First-principles data

At the HSE (33% exact exchange) defect energies in mass action level, AlSb, doped with 10^20.4 cm⁻³ Hg, grown at 900 °C with anion share 0.95 shows a log10 hole carrier concentration (cm-3) of 20.15 and a supersaturation expressed as a chemical potential difference of 0.271 eV. At the r2SCAN+rVV10 level, the Ni₂BaSi₂ (0 0 1) surface in I4/mmm (spin polarization neglected) shows a WF of 1.65 eV. According to r2SCAN, the (112) surface of Ti2IrCuSn2 in I-42d has a surface formation energy of 1.66 J m⁻². According to B3LYP-D3(BJ), the 1:1 complex of H-bond donor CH₃SH with acceptor N(CH₃)₃ has an increase in donor bond length Δr of 1.73 pm. At the r2SCAN+rVV10 level, B2 KI shows a self-trapped hole (STH) binding energy of 0.38 eV, a separation between the STH level and the top of the valence band of 1.77 eV and a hole polaron hopping barrier of 0.10 eV. At the r2SCAN level, the CdCaSi (101̄2) surface in P6₃/mmc (remark: perhaps lowered by a distortion) shows a surface formation energy of 0.81 J m⁻². According to PBE, a surface with H₃CO–Si(O)(O)–S–Si–H dimers at a strain of +1.5% has a strain and crowding energy E_strain+crowding of 0.44 eV per dimer and an ionization energy EI of 4.32 eV. According to r2SCAN, the cubic antiperovskite Ca₃GeO (1 1 0) surface in Pm3̄m (alternative termination) (remark: may be polar) has a surface formation energy of 1.47 J m⁻². According to a fit to the RPA's screening (on r2SCAN's bands), Rb₂P₂S₆ in Immm has a range-separation parameter of 1.23 Å⁻¹. At the PBEsol level, GaN: GaN with 1 C, 1 Mg and 1 H added, and 1 Ga and 2 N removed, structure e5e0c2 shows an energy relative to the starting structure of -1.57 eV. According to PBE, the marcasite-type RuSb₂ (1 0 1) surface in Pnnm has a WF of 4.57 eV. According to PET-MAD, on a structure that it relaxed and DFT didn't, the Fe2P-type Pd₂Ge (112̄1) surface has a H adsorption energy from a machine-learned potential (structure relaxed with the same potential) of -0.37 eV, a S adsorption energy from a machine-learned potential (structure relaxed with the same potential) of -0.92 eV and an E_ads(H) − E_ads(S) (MLIP relaxation and energies) of 0.54 eV. According to r2SCAN+rVV10, Hg₃Te₂Br₂ in I2₁3 has a computed band gap Eg of 1.93 eV. Experiment gives it a band gap of 2.5 eV. According to DD-r2SCANH with spin-orbit coupling, RbAlW2O8 in P-3m1 has an energy by which the lowest direct gap exceeds the band gap with the DD-r2SCANH functional of 0.00 eV. At the r2SCAN level, Cd₃Y₂Gd in P4/mmm shows a formation enthalpy of -0.38 eV per atom. At the r2SCAN+rVV10 level, the PbSiO₄ (1 0 0) surface in I4₁/amd shows a surface formation energy of 0.95 J m⁻². According to r2SCAN+rVV10, Ag2ZrCl6 in P-31m has a formation enthalpy of -1.50 eV per atom. At the the study of a defect (r2SCAN, against HSE06's band edges) level, a N dopant on an O site (N_O) in scheelite-type V₂ThPbO₈ in I4̄ shows a ΔHf of the defect at EF = E_VBM + Eg/2 in its most favorable growth limit of 2.89 eV, an acceptor PL peak energy of 1.39 eV and a defect capture barrier Eb (classical) of 0.55 eV. According to PBE, ordered K₀.₅Li₀.₅Ir₂Si₂ in P4/mmm has a formation enthalpy of -0.58 eV per atom. According to r2SCAN+D4, Bi₃YO₄Cl₄ in Pmm2 has an electron DOS mass of 0.36 mₑ, a closest approach in energy of the next band to the lowest conduction band in the vicinity of the CBM of 1.02 eV, a smallest principal value of the conduction-band effective mass tensor of 0.32 mₑ, a heaviest principal electron mass of 0.50 mₑ, an energy separation to the next conduction band at the CBM of 1.14 eV and a hole DOS mass of 3.31 mₑ. At the r2SCAN level, GaPbBaF₇ in P1̄ shows a computed band gap Eg of 5.36 eV. According to PET-MAD, by classical dynamics, KHgF3 in Pnma (element: F, temperature: 800, vacancies: 0) (remark: an upper limit) has a log₁₀ of the fluorine tracer diffusion coefficient D* (or its upper limit) in the pristine crystal at 800 K, from MD with a universal interatomic potential of -6.13 cm²/s and a log₁₀ σ_ion of F (value or upper limit, 800 K, perfect crystal, uMLIP-MD) of -0.94 S/cm. At the the learned potential PET-MAD, at its own relaxed structure and not DFT's level, RhSiTe in P3̄m1 shows an equilibrium volume predicted by a machine-learned interatomic potential of 20.69 A^3/atom, a formation energy from a machine learning potential at its own optimized geometries of -0.230 eV per atom and an energy relative to competing phases from a machine-learning potential at its own optimized geometries of 355 meV per atom. According to r2SCAN, Ga₂RuAc in P2₁/m has a ρ of 8.77 g/cm^3, an energy above the lowest-energy combination of other phases of 38 meV per atom, a cohesive energy of 4.41 eV per atom and an electronic density of states at the Fermi level N(EF) of 0.67 per eV per atom. At the r2SCAN level, the (1 0 0) face of maslovite (PtBiTe) shows a surface formation energy of 0.42 J m⁻². At the PET-MAD, on a structure that it relaxed and DFT didn't level, the NiNdC₂ (1 0 0) surface in Amm2 shows a H adsorption energy from a machine-learned potential (structure relaxed with the same potential) of -1.02 eV, a C adsorption energy from a machine-learned potential (structure relaxed with the same potential) of 1.92 eV and an energy of adsorption of CH₃ from a machine-learning force field (MLFF) at the MLFF-relaxed geometry of -0.84 eV. According to r2SCAN, Au₃PdSm in Cm has a ρ of 14.67 g/cm^3, an energy above the lowest-energy combination of other phases of 60 meV per atom and an electronic density of states at the Fermi level N(EF) of 0.32 per eV per atom. At the r2SCAN level, Na₃SbS₄ in Cmc2₁ (metal: Na) shows a reduction potential vs. Na of 1.86 V, a theoretical Na capacity of the first reduction plateau of 84 mAh/g, an oxidation potential vs. Na metal of 2.14 V and a specific capacity for sodium removal in the first oxidation step of 168 mAh/g. At the HSE06, with the vacuum from r2SCAN+rVV10 level, the Mo₂O₅Cl₂ (0 0 1) surface in C2/m shows a HSE06 ionization potential of 8.93 eV and a HSE06 electron affinity of the most stable surface of 5.87 eV. According to r2SCAN, Si: the Si(001) surface with 6 O added, structure 3bacde has an energy relative to the starting structure of -8.34 eV. According to PBE segregation energy in McLean's isotherm, Al_(1−x)Ca_x (x = 0.3%) with 50 nm crystallites and Σ5(310) grain boundaries has a solute remaining in the grains of 0.044 at%. At the r2SCAN+rVV10 level, RhLaSb in Pnma shows a ρ of 8.68 g/cm^3, an energy above the lowest-energy combination of other phases of -21 meV per atom, a cohesive energy of 5.39 eV per atom and an electronic density of states at the Fermi level N(EF) of 0.74 per eV per atom.